Calculated properties

- uranium iridium silicide UIrSi₃ (#107), (100) surface plane, 4.1-Å-thick slab: PBEsol+D3(BJ) density of states within about 0.2 eV of the Fermi level 1.467 states/eV per atom, spin polarisation near the Fermi level 71.11 %, largest spin moment on one atom 1.828 μB
- Ti8Al2CN5 (P-3m1): HSE06 density of states within about 0.4 eV of the Fermi level 0.231 states/eV per atom
- Li-Cu compound LiCu₃ (#166): PBEsol density of states within about 0.4 eV of the Fermi level 0.280 states/eV per atom
- Hf₂Zr₄PtAu₃Ni₂Al₆ (#8): r2SCAN density 9.477 g/cm³, mean distance to the nearest neighbour 2.618 Å, lattice constant a 13.44 Å, lattice constant b 7.962 Å, lattice constant c 6.775 Å, β of the conventional cell 120.2 °
- TaNb2Si2 (P4/mbm), (100) surface, 6.7 Å film: HSE06 density of states within about 0.2 eV of the Fermi level 0.676 states/eV per atom
- vanadium arsenide V₅As₃ (#15), Ge_As (next to 2 As and 8 V), 1/12 substitution: r2SCAN substitution energy -0.22 eV
- mercury rhodium fluoride HgRhF₆ (#148), Au_Hg, 1/4 substitution: PBE0 net spin moment of the cell 5 μB, largest spin moment on one atom 0.900 μB
- cesium potassium sodium telluride CsKNa₂Te₂ (#99): TASK calculated widest gap near the Fermi level 4.420 eV, calculated gap between filled and empty levels 4.420 eV
- Zn₄SSe₃ (#8), v_Se⁰ (site 3 of 3), 32 atoms per supercell, pure elements as reference: LDA (remark: doubtful: it includes the strain energy of another functional's geometry) defect formation energy 3.86 eV
- hafnium sulfide Hf₂S (#194): HSE12s density of states within about 0.4 eV of the Fermi level 0.369 states/eV per atom
- Ba-Ag-In compound Ba₄AgIn (#123), Pb_Ag, 1/4 substitution: PET-OMAD-S (machine-learned potential) substitution energy -1.07 eV
- Ti6AuAs2 (P-62m), (10-10) surface, 6.1 Å film: PET-MAD-S 1.6 (machine-learned potential) surface energy 1.91 J/m²
- hafnium zirconium titanium nitride Hf₂ZrTiN₄ (#166), (11-20) surface plane, 6.3-Å-thick slab: PBEsol+DMFT largest lasting moment of a d shell in the paramagnet 0.172 μB, largest instantaneous moment of a d shell 1.437 μB, mass enhancement of the quasiparticles 1.057
- chromium manganese arsenide CrMnAs (#129), Mn-site vanadium, 1/8 substitution: PBEsol density of states within about 0.4 eV of the Fermi level 0.929 states/eV per atom, spin polarisation near the Fermi level -1.57 %, net spin moment of the cell 1.571 μB, largest spin moment on one atom 2.701 μB
- PdO2F2 (P-1), neutral F vacancy (site 2 of 2), 30-atom cell: r²SCAN+rVV10 mean outward shift of the defect site's first shell of neighbours -0.040 Å, largest shift of a host atom 0.169 Å
- Rb2NaScBr6 (I4/m), I substituting for Br (2-fold site), 1 in 30: PBEsol substitution energy 0.58 eV
- strontium magnesium bismuth iodide SrMgBiI (#166), two-dimensional crystal, 1-layer: HSE06+D3 electron affinity 3.40 eV
- tantalum cobalt telluride TaCo₂Te₃ (#11), two-dimensional crystal, 2-layer: r²SCAN+rVV10 net moment 0.41 μB per atom
- Dy-Ag-Sn compound DyAgSn (#186), (10-10) surface plane, 4.1-Å-thick slab: LDA+U+SOC (remark: doubtful) density of states within about 0.2 eV of the Fermi level 1.288 states/eV per atom
- W₂S₃Se (#156), Cl_Se, 1/4 substitution: MACE-MPA-0+D3(BJ) (machine-learned potential) substitution energy 0.16 eV
- strontium zinc fluoride SrZn₂F₆ (#162), (11-20) surface plane, 5.3-Å-thick slab: r2SCAN electron affinity 2.85 eV
- Sc6IrAs2 (P-62m), (10-10) surface, 19.0 Å film: r²SCAN+D3(BJ)-ATM+SOC density of states within about 0.2 eV of the Fermi level 1.025 states/eV per atom
- hafnium sulfide HfS₂ (#227), Oᵢ⁰, 24 atoms/cell: HSE12s calculated widest gap near the Fermi level 1.703 eV, calculated gap between filled and empty levels 1.703 eV [lab value: undoped HfS2 (1T octahedral layered, P-3m1): band gap = 1.96 eV]
- scandium aluminum nitride Sc₄Al₃N₇ (#12), v_Al⁰ (site 1 of 2), 42 atoms per supercell, pure elements as reference: HSE06 (remark: doubtful: it includes the strain energy of another functional's geometry) defect formation energy 9.44 eV
- zirconium niobium aluminum carbide ZrNbAlC (#187): r2SCAN lattice constant a 3.195 Å, lattice constant c 14.30 Å
- LaSF (P-6m2), (11-20) surface, 4.1 Å film: r2SCAN electron affinity 4.83 eV
- Mg-Y-Sc compound Mg₃YSc₃ (#176): PBEsol energy of formation 0.01 eV per atom
- barium niobium oxide BaNb₇O₉ (#123), Zr_Nb (site 3 of 3), 1/14 substitution: PBEsol+DMFT largest lasting moment of a d shell in the paramagnet 0.110 μB, largest instantaneous moment of a d shell 1.579 μB
- Ca5Ag (P4/mmm), (101) surface, 11.0 Å film: HSE06 density of states within about 0.2 eV of the Fermi level 0.959 states/eV per atom
- In₅N₂PAs₂ (#44): mBEEF density of states within about 0.2 eV of the Fermi level 0.024 states/eV per atom
- In₅GaN₄As₂ (#8): PBEsol (remark: doubtful: it relaxed to a cell whose proportions differ from the given one's by over 8%) density of states within about 0.4 eV of the Fermi level 0.080 states/eV per atom
- TlMo₂O₂Cl₇ (#2), Sb_Mo (5-fold site), 1/8 substitution: HSE06 (remark: doubtful) calculated widest gap near the Fermi level 2.292 eV